Task: estimate the LDA result for a 2D sheet of monoclinic ordered MgI1.25Br0.75 [Cm, No. 8] (2 ML).
Answer: calculated smallest direct gap 3.681 eV

Q: What does PBE0 give for the (100) surface of orthorhombic ScTaO4 (scandium orthotantalate) [Cmmm, No. 65] (13.3 Å thick film)?
A: The calculated smallest direct gap is 3.657 eV.

Q: What does GGA-PBEsol give for the (11-20) surface of GaN (gallium mononitride) (8.0 Å thick film)?
A: The calculated smallest direct gap is 1.715 eV.
As measured, bulk GaN (wurtzite, P63mc) has a band gap of 3.4 eV (at Γ).

Q: What does HSE06@PBE give for the (11-20) surface of CuPt-ordered Al0.5Ga0.5As (6.1 Å thick film)?
A: The calculated smallest direct gap is 1.114 eV.

Task: estimate the HSE result for the (11-20) surface of LiCuClBr [P3m1] (7.8 Å film).
Answer: calculated smallest direct gap 4.117 eV

Task: estimate the GGA-PBE result for the (11-20) surface of hexagonal diamond elemental silicon [P63/mmc, No. 194] (H-passivated thin film, t = 7.6 Å).
Answer: calculated smallest direct gap 1.951 eV
As measured, bulk Si (Fd-3m) has a smallest direct gap of 3.4 eV (300 K).

Q: What does HSE give for the (11-20) surface of trigonal CdZnSSe [P3m1, No. 156] (8.2 Å thick film)?
A: The calculated smallest direct gap is 2.781 eV.
Measurements on Cd0.5Zn0.5S0.5Se0.5 (wurtzite, P63mc) find a band gap of 2.45 eV (film, 300 K, optical transmission).

Q: What does HSE06@PBE give for the (010) surface of monoclinic Ga3AlP2As2 [Cm, No. 8] (3.9 Å thick film)?
A: The calculated smallest direct gap is 2.669 eV.

Task: estimate the HSE result for wurtzite cadmium(II) telluride [P63mc, No. 186].
Answer: calculated smallest direct gap 1.438 eV
When CdTe (P63mc) is measured, the band gap is 1.47 eV (film, UV-Vis absorption).

Q: What does HSE03 give for rhombohedral BAlAsSb [R3m, No. 160]?
A: The calculated smallest direct gap is 1.632 eV.

Q: What does AM05 give for the (110) surface of anatase hafnium(IV) oxide (5.7 Å thick film)?
A: The calculated smallest direct gap is 4.114 eV.
Experimentally, bulk HfO2 (phase not stated) has a smallest direct gap of 5.9 eV.

Q: What does GGA-PBEsol give for epsilon-bismuth sesquioxide [Pccn, No. 56]?
A: The calculated smallest direct gap is 2.205 eV.
As measured, Bi2O3 (β, tetragonal, P-421c) has a band gap of 2.58 eV.

Q: What does HSE06@PBE give for the (100) surface of tetragonal BSbO4 [I-4, No. 82] (9.6 Å thick film)?
A: The calculated smallest direct gap is 4.592 eV.

Q: What does HSE03 give for the (100) surface of tetragonal KLaTi2O6 [I-42m, No. 121] (8.2 Å thick film)?
A: The calculated smallest direct gap is 3.626 eV.

Q: What does HSE06@PBE give for the (10-10) surface of 2H-SiC [P63mc] (13.3 Å film, hydrogen-capped)?
A: The calculated smallest direct gap is 3.980 eV.
Experiment gives bulk SiC (3C, F-43m) a smallest direct gap of 6.0 eV (298 K).

Q: What does rev-vdW-DF2 give for the (11-20) surface of rhombohedral InAlO3 [R3c, No. 161] (10.3 Å thick film)?
A: The calculated smallest direct gap is 1.847 eV.